Simulation summary

Task: estimate the r2SCAN+rVV10 result for the (0001) surface of lithium lead fluoride (Li2PbF6) (P-31m, no. 162).
Answer: ionization energy calculated with the slab's functional 10.24 eV and electron affinity (EA) from the exchange-correlation functional used for the slab 6.28 eV

Q: What does r2SCAN+rVV10 give for the (100) surface of orthorhombic GeS (Pnma, no. 62)?
A: The ionization energy calculated with the slab's functional is 5.00 eV and the electron affinity (EA) from the exchange-correlation functional used for the slab is 3.77 eV.
Measurements on GeS (Pnma) find an electron affinity of 4.11 eV (photoemission ionisation energy minus band gap). Measurements on GeS (orthorhombic (GeS-type, Pnma)) find an ionisation energy of 5.7 eV (photoemission).

Q: What does r2SCAN+rVV10 give for the (001) surface of sodium barium arsenide (NaBaAs) (P4/nmm, no. 129)?
A: The ionization energy calculated with the slab's functional is 2.12 eV and the electron affinity (EA) from the exchange-correlation functional used for the slab is 1.39 eV.

Q: What does r2SCAN+rVV10 give for the (11-20) surface of calcium magnesium tin oxide (CaMgSn2O6) (R3, no. 146) (against: InP)?
A: The ionization energy calculated with the slab's functional is 7.63 eV and the electron affinity (EA) from the exchange-correlation functional used for the slab is 4.58 eV.